Task: estimate the PBEsol result for In2Si2O7 (C2/m) (+2% biaxial strain in the (001) plane).
Answer: calculated smallest direct gap 2.676 eV

Q: What does RPBE give for trigonal TiO2 (titanium dioxide) (P3121, trigonal)?
A: The calculated smallest direct gap is 3.574 eV.
Experiment gives TiO2 (anatase, I41/amd) a smallest direct gap of 3.98 eV (experiment quoted from earlier work).

Q: What does PBEsol give for ZnSe (F-43m) (on the lattice of ZnS)?
A: The calculated smallest direct gap is 1.876 eV.
Experimentally, unstrained ZnSe (wurtzite, P63mc) has a band gap of 2.8 eV (300 K, direct).

Task: estimate the PBEsol result for HfZrTi2O8 (Cmm2).
Answer: calculated smallest direct gap 2.420 eV

Q: What does PBE0@PBE give for monoclinic Sn2HfN4 (P21/m, monoclinic) (under an applied pressure of 5 GPa)?
A: The calculated smallest direct gap is 2.896 eV.

Task: estimate the HSEsol result for InGaAlP3 (P3m1) (on the lattice of InGaAlAs3).
Answer: calculated smallest direct gap 1.381 eV

Task: estimate the PBEsol result for monoclinic Li2MgGeO4 (lithium magnesium germanate) (C2/m, monoclinic).
Answer: calculated smallest direct gap 3.524 eV
Experiment gives Li2MgGeO4 (orthorhombic Pmn2_1, Pmn21) a band gap of 5.47 eV (powder, 300 K, diffuse reflectance spectroscopy).

Task: estimate the HSE06@PBE result for a sheet of Al4TeSe2S (+6% in-plane biaxial strain).
Answer: calculated smallest direct gap 2.276 eV

Q: What does HSE06@PBE give for GaAlN2 (P3m1) (at 0.5 GPa)?
A: The calculated smallest direct gap is 3.993 eV.

Q: What does PBE give for a sheet of GaInSe3 (uniaxial ΔL/L0 = +2% along the in-plane direction orthogonal to a shortest lattice vector)?
A: The calculated smallest direct gap is 0.379 eV.

Q: What does r²SCAN give for monoclinic Ta2YLaO8 (C2, monoclinic)?
A: The calculated smallest direct gap is 4.651 eV.

Q: What does PBE+D4 give for orthorhombic Zn2SiO4 (zinc silicate) (Pbam, orthorhombic)?
A: The calculated smallest direct gap is 2.379 eV.
Experimentally, Zn2SiO4 (willemite, R-3) has a band gap of 5.4 eV.

Task: estimate the revPBE+D3(BJ) result for BiSbSe2Te (R3m).
Answer: calculated smallest direct gap 0.169 eV
As measured, BiSbSe2Te (alloy, R-3m) has a band gap of 0.16 eV (300 K, onset of infrared transmittance).

Q: What does HSE06@PBE give for rhombohedral Sn2ZnCdO6 (R3, rhombohedral)?
A: The calculated smallest direct gap is 2.716 eV.

Q: What does PBE give for ferroelectric lithium niobate (R3c, rhombohedral) (-3% (0001) biaxial strain)?
A: The calculated smallest direct gap is 3.594 eV.
Experiment gives unstrained LiNbO3 (R3c) a smallest direct gap of 4.12 eV (optical absorption).

Task: estimate the HSE06@PBE result for tetragonal ZnNaP (P4/nmm, tetragonal) (+3% strain along the [001] axis, no transverse cell relaxation).
Answer: calculated smallest direct gap 1.762 eV